HfSiC$_{2}$ (R3m, rhombohedral) (under uniaxial strain of -2% in the [0001] direction) was studied in HSE06@PBE, where its theoretical band gap equals 2.1 eV.

ordered BaTe$_{0.75}$S$_{0.25}$ (Pm-3m, cubic) was studied in PBEsol, where its theoretical band gap equals 1.5 eV.

tetragonal rutile SnO$_{2}$ (biaxially strained by -2.4% in the (001) plane, cell otherwise fixed) was studied in HSE06@PBE, where its theoretical band gap equals 3.2 eV. When unstrained SnO2 (tetragonal, P42/mnm) is measured, the band gap is 3.6 eV.

Within HSE06@PBE, ZnTe (F-43m) is found to have a theoretical band gap of 2.2 eV. Experimentally, it has a band gap of 2.39 eV (2 K).